PtCuGaAs (platinum copper gallium arsenide) [P3m1] / MACE-MPA-0 (machine-learned potential) / bulk modulus B0: 95 GPa
CuAu-ordered Ga2SbAs [P-4m2] / PBEsol / bulk modulus B0: 60 GPa
Mo3Fe3Al2C2 (molybdenum iron aluminum carbide) [P-4m2] / PBE / bulk modulus B0: 208 GPa
Ca2Ti2MnO8 (calcium titanium manganese oxide) [C2/m] / PET-OMat-S+D3(BJ) (machine-learned potential) / bulk modulus B0: 129 GPa
Hf4Se7Te [Pm] / PBE+D3(BJ) / bulk modulus B0: 34 GPa
CsKSe (cesium potassium selenide) [F-43m] / PBEsol / bulk modulus B0: 15 GPa
intermetallic Ta3WMo2 [Amm2] / PET-OMAD-S (machine-learned potential) / bulk modulus B0: 220 GPa
Hf2CoCuGe2 (hafnium cobalt copper germanide) [R3m] / PBEsol / bulk modulus B0: 149 GPa
AlIn6P2As5 [Cm] / PET-OMAD-S+D3(BJ) (machine-learned potential) / bulk modulus B0: 64 GPa
MoTiGe2Si2 [C2] / PET-OMAD-S (machine-learned potential) / bulk modulus B0: 153 GPa
InBPSb [P3m1] / PBEsol / bulk modulus B0: 77 GPa
Al4PAs2Sb [R3m] / PBEsol / bulk modulus B0: 69 GPa
HfZrSn2Se8 (hafnium zirconium tin selenide) [C2] / PET-OMat-S+D3(BJ) (machine-learned potential) / bulk modulus B0: 20 GPa
CaMgGe (calcium magnesium germanide) [F-43m] / PET-OMat-S (machine-learned potential) / bulk modulus B0: 36 GPa
ordered Hf0.5Zr0.5N [P-6m2] / PET-OMAD-S (machine-learned potential) / bulk modulus B0: 236 GPa
intermetallic Li3Mg2 [C2/m] / PBE / bulk modulus B0: 23 GPa
ordered In0.8Ga0.2Sb [R3m] / MACE-MPA-0 (machine-learned potential) / bulk modulus B0: 42 GPa
ilmenite SnZnO3 / MACE-MPA-0 (machine-learned potential) / bulk modulus B0: 151 GPa
AgGaO2 (silver gallium oxide) [P3m1] / SevenNet-0 (machine-learned potential) / bulk modulus B0: 93 GPa; vs experiment: AgGaO2 (delafossite, R-3m): bulk modulus 172 GPa (powder, high-pressure X-ray diffraction)
InGaAl4P6 [C222] / PET-OMAD-S (machine-learned potential) / bulk modulus B0: 79 GPa
Cd8SeSTe6 [Cm] / PET-OMAD-S (machine-learned potential) / bulk modulus B0: 43 GPa
TiSiN2O [Cm] / SevenNet-0 (machine-learned potential) / bulk modulus B0: 121 GPa
PbAs2O6 [P-31m] / SevenNet-0 (machine-learned potential) / bulk modulus B0: 104 GPa
In2Al2As2SbP [Pm] / PBE / bulk modulus B0: 56 GPa